compound	space group	case	experiment	method	average volume per atom [Å³ per atom]
Mg3LaAl8	P3m1	-	-	GGA-PBEsol	19.4
HfNi4Si4Ta	Cmmm	-	-	PET-OMAD-S (machine-learned potential)	12.9
CdHg3S8Zn4	P3m1	-	-	GGA-PBEsol	22.1
LaNiO4	P-1	+2% axial strain in the [001] direction	-	HISS	12.8
AlAuCuZr	F-43m	-	-	DFT-LDA	15.9
AgAlSe2	P3m1	+1% uniaxial strain along [1-100]	unstrained AgAlSe2 (I-42d): volume = 23.83 Å³/atom (diffraction)	r²SCAN	21.5
HfNbMn2	P4/mmm	-	-	BEEF-vdW	15.1
O3SZn4	I-42m	at 8 GPa	-	r²SCAN	12.7